- InAl$_3$O$_6$ [Pna2$_1$]: r²SCAN density ρ 4.81 g/cc, energy above the lowest-energy combination of other phases 44 meV atom⁻¹, E$_{coh}$ per atom 5.92 eV per atom
- Ca$_7$GeTe$_8$F$_{48}$ [Imm2]: r²SCAN net spin moment 0.00 μB/atom
- Rb2O [P-3m1]: r2SCAN+rVV10 density ρ 3.69 g/cc, E$_{coh}$ per atom 2.56 eV per atom [observed: Rb2O (Fm-3m): cohesive energy = 2.58 eV per atom (heats of formation); Rb2O (cubic, Fm-3m): density = 4 g/cm³ (298 K)]
- BaTi3SbAs3 [Fmmm]: r2SCAN+rVV10 net spin moment 0.00 μB/atom
- PdAl [P213], (110) surface: r²SCAN specific surface energy 1.84 J/m²
- Cs2ZrO3 [Cmcm], (100) surface: r2SCAN+rVV10 specific surface energy 0.28 J/m²
- LiMg2AlO4 [Cmmm]: r²SCAN net spin moment 0.00 μB/atom
- BaSnGe$_3$O$_9$ [P-6c2]: r²SCAN atomic volume 15.3 Å^3/atom [observed: volume = 15.04 Å³/atom (diffraction)]
- CrSbSe3 [Pnma]: r2SCAN+rVV10 atomic volume 23.5 Å^3/atom
- SrLa$_4$O$_2$N$_3$ [R-3m]: r2SCAN+rVV10 density ρ 6.66 g/cc, E$_{coh}$ per atom 6.13 eV per atom, electronic DOS g(E$_F$) 0.17 per eV per atom
- Ba$_3$Y$_2$Zr$_2$Si$_{16}$N$_{28}$ [Cm]: r²SCAN net spin moment 0.00 μB/atom
- ZnGeWO$_6$ (2-1-12) surface [P312]: r²SCAN specific surface energy 0.54 J/m²
- Zr$_5$CN$_4$ [Cmcm]: r²SCAN enthalpy of formation -1.76 eV per atom
- NiAs-type CoAs: r²SCAN computed energy band gap 0.00 eV [observed: CoAs (Pnma): band gap = 0 eV (a metal, no gap)]
- CdZn$_2$Be$_2$S$_5$ [C2]: r2SCAN+rVV10 enthalpy of formation -1.02 eV per atom
- VP$_2$O$_6$ [C2/c]: r²SCAN atomic volume 11.6 Å^3/atom